DFT results

- tetragonal ordered Sn0.25Si0.75 (P-4m2, No. 115): GFN1-xTB (tight binding) cell volume per atom 24.1 Å³ per atom
- 2H-NbSe2 (P6_3/mmc, No. 194): r²SCAN+D3(BJ) cell volume per atom 21.7 Å³ per atom; vs experiment: volume = 21.44 Å³/atom (diffraction)
- rhombohedral Ag (R-3m, No. 166), uniaxial [1-100] strain of -3%: DFT (r2SCAN) cell volume per atom 17.2 Å³ per atom; vs experiment: unstrained Ag (Fm-3m): volume = 17.05 Å³/atom (293 K, diffraction)
- karrooite (MgTi2O5) (Cmcm), at 5 GPa: PET-MAD-S 1.6 (machine-learned potential) cell volume per atom 11.1 Å³ per atom; vs experiment: MgTi2O5 (Cmcm) at ambient pressure: volume = 11.37 Å³/atom (diffraction)
- hexagonal ordered BiIn0.5Ga0.5O3 (P-6m2, No. 187): MACE-MPA-0 (machine-learned potential) cell volume per atom 14.7 Å³ per atom
- 10H-SiC (P3m1, No. 156), uniaxial [0001] strain of -3.6%: PET-OMat-S (machine-learned potential) cell volume per atom 10.2 Å³ per atom; vs experiment: unstrained SiC (P3m1): volume = 10.34 Å³/atom (diffraction)
- tetragonal NbBa2ScO6 (P4/mmm, No. 123), (001) biaxial strain, ε = +0.8%: MACE-MPA-0 (machine-learned potential) cell volume per atom 14.7 Å³ per atom
- orthorhombic BN (Fmm2, No. 42), uniaxial [010] strain of -1%: GFN1-xTB (tight binding) cell volume per atom 9.2 Å³ per atom; vs experiment: unstrained BN (F-43m): volume = 5.91 Å³/atom (diffraction)
- In3PSb2 (I-4m2): DFT (PBE) cell volume per atom 32.9 Å³ per atom
- Al2CTe (R3m): DFT (PBE) cell volume per atom 19.6 Å³ per atom
- orthorhombic ordered Sn0.25Ge0.75O2 (Immm, No. 71): PET-OMAD-S (machine-learned potential) cell volume per atom 10.1 Å³ per atom
- orthorhombic SnSe2 (Ibam, No. 72): PBE+D3(BJ) cell volume per atom 31.5 Å³ per atom; vs experiment: SnSe2 (P-3m1): volume = 25.73 Å³/atom (diffraction)
- tetragonal ZrPbO3 (P4mm, No. 99): rVV10 cell volume per atom 15.0 Å³ per atom; vs experiment: ZrPbO3 (Pbam): volume = 14.25 Å³/atom (300 K, diffraction)
- 2H-MoTe2 (P6_3/mmc, No. 194), uniaxial [1-100] strain of +1.2%: vdW-DF-cx cell volume per atom 25.3 Å³ per atom; vs experiment: unstrained MoTe2 (P63/mmc): volume = 24.96 Å³/atom (diffraction)
- ZrNbO4 (R-3m): DFT (PBEsol) cell volume per atom 10.5 Å³ per atom
- orthorhombic MoTiSi4 (Amm2, No. 38), (100) biaxial strain, ε = -2.4%: DFT (PBEsol) cell volume per atom 13.7 Å³ per atom